Computed values

compound & symmetry & case & lab value & method & remark & result \\
\hline
OI-TiO2 & Pbca & - & band gap 3.0 eV (brookite) & HSE & - & calculated direct band gap 3.80 eV \\
ZrMn$_{2}$O$_{6}$ & P4$_{2}$/mnm, #136 & - & - & r²SCAN & - & V/N 10.4 Å3/atom \\
NiTiP & Pnma, #62 & - & - & r²SCAN & - & minimum over directions of the r2SCAN phonon-limited resistivity ρ at 300 K 61.58 uOhm cm; maximum-to-minimum directional resistivity ratio from the r²SCAN functional 1.95; electrical resistivity due to phonon scattering at 77 K, calculated with Ziman's formula and the r2SCAN functional 9.08 uOhm cm; r2SCAN phonon-limited TCR at 300 K 0.391 % per K; r2SCAN Drude scattering time τ at 300 K 11.9 fs; plasma energy ħω_p (r2SCAN) 2.20 eV \\
FeNi$_{2}$SbO$_{6}$ & R3, #146 & - & - & r2SCAN+U & - & net spin moment 0.10 μB/atom \\
ScFe$_{3}$O$_{6}$ & Cm, #8 & - & - & r2SCAN+U & - & ΔE$_{f}$ -2.21 eV atom⁻¹ \\
RaLiCl$_{3}$ & Pnma, #62 & - & - & r2SCAN0 & - & net spin moment 0.00 μB/atom \\
Cs$_{2}$Te & Fm$\bar{3}$m, #225 & - & - & AFQMC on the volume (with the RPA's size correction) & - & AFQMC atomic volume 57.93 Å3/atom; relative AFQMC correction to the equilibrium volume -0.1 %; bulk modulus from auxiliary-field quantum Monte Carlo 12 GPa \\
Al$_{4}$W$_{2}$Si & P2/m, #10 & (1 1 2) facet & - & r²SCAN & - & vacuum work function 4.48 eV \\
AlNa$_{3}$As$_{2}$ & Ibam, #72 & - & - & SCAN & - & V/N 23.9 Å3/atom \\
Co$_{12}$MgCu$_{5}$O$_{24}$ & I$\bar{4}$m2, #119 & - & - & r2SCAN+U & - & V/N 9.3 Å3/atom \\
BaBe5P4 & I-4 & - & - & r²SCAN & - & bulk elastic modulus 86 GPa \\
IrBiYSe$_{5}$ & Pmn2$_{1}$, #31 & - & - & r2SCAN+rVV10 & - & V/N 24.9 Å3/atom \\
AgCsI$_{2}$ & Cmc2$_{1}$, #36 & - & - & r²SCAN & - & density ρ 4.86 g/cm³; energy relative to competing phases 16 meV atom⁻¹; E$_{coh}$ 2.57 eV atom⁻¹ \\
Mo$_{2}$Ta$_{2}$C$_{3}$ & R$\bar{3}$m, #166 & - & - & r²SCAN & - & density ρ 11.93 g/cm³; E$_{coh}$ 7.59 eV atom⁻¹; DOS(E$_{F}$) 0.33 per eV per atom \\
Pd$_{2}$IrFe$_{3}$ & Cmmm, #65 & - & - & r²SCAN & - & net spin moment 0.00 μB/atom \\
WZnLuLiO$_{6}$ & P2$_{1}$, #4 & - & - & r2SCANh & - & V/N 11.0 Å3/atom \\
BiOI & P3m1, #156 & - & BiOI (P4/nmm): volume 24.16 Å³/atom (diffraction) & r2SCAN+rVV10 & - & V/N 25.0 Å3/atom \\
La$_{6}$O$_{10}$ & C2/m, #12 & - & - & r²SCAN & - & ΔE$_{f}$ -3.45 eV atom⁻¹ \\
MnNi2 & I4/mmm & (001) surface & - & r²SCAN & - & E$_{surf}$ 2.42 J m⁻² \\
LaP$_{2}$O$_{6}$F & P$\bar{1}$, #2 & - & - & r2SCAN+rVV10 & - & density ρ 3.97 g/cm³; E$_{coh}$ 5.90 eV atom⁻¹ \\
Na2ZrO3 & C2/c & - & Na2ZrO3 (hexagonal): density 4 g/cm³ & HSE & - & calculated direct band gap 6.31 eV; density ρ 4.11 g/cm³; energy relative to competing phases -145 meV atom⁻¹ \\
CaTiC & Cmcm & - & - & r²SCAN & - & net spin moment 0.00 μB/atom \\
HfK$_{5}$O$_{3}$N & P4/nmm, #129 & - & - & r²SCAN & - & density ρ 2.62 g/cm³; energy relative to competing phases 279 meV atom⁻¹; E$_{coh}$ 3.79 eV atom⁻¹ \\
Pd$_{3}$CoSr$_{4}$ & Amm2, #38 & - & - & r²SCAN & - & elastic shear modulus 20 GPa; E 50 GPa \\
ordered Sn$_{0.75}$Ge$_{0.25}$Te & Pm, #6 & - & - & r2SCAN+rVV10 & - & density ρ 6.34 g/cm³; energy relative to competing phases 18 meV atom⁻¹; E$_{coh}$ 3.27 eV atom⁻¹ \\
SrO2 & P63/mmc & (10-11) surface & - & r²SCAN & perhaps lowered by a distortion & E$_{surf}$ 0.54 J m⁻² \\
Y2CrNiSi4 & Pmmn & - & - & r²SCAN & - & net spin moment 0.00 μB/atom \\
Pd$_{3}$Co$_{2}$ & P4$_{1}$32, #213 & - & - & a learned potential, on a structure that the potential relaxed and DFT didn't & - & MLIP-relaxed volume (no DFT relaxation) 13.31 Å3/atom; MLIP formation energy (MLIP-relaxed structure, no DFT relaxation) -0.030 eV atom⁻¹; MLIP energy above competing phases (MLIP-relaxed structure, no DFT relaxation) 25 meV atom⁻¹ \\
CmSI & Pmmn, #59 & - & - & HSE & - & calculated direct band gap 3.45 eV \\
Y9C & P63/mmc & - & - & r²SCAN & - & energy relative to competing phases 12 meV atom⁻¹; E$_{coh}$ 4.58 eV atom⁻¹; DOS(E$_{F}$) 0.56 per eV per atom \\
WTaC$_{2}$ & R$\bar{3}$m, #166 & - & - & r²SCAN & - & V/N 10.7 Å3/atom \\
Sc3RhO6 & Ia-3 & - & - & HSE & - & calculated direct band gap 3.13 eV; calculated band gap with SOC 3.07 eV \\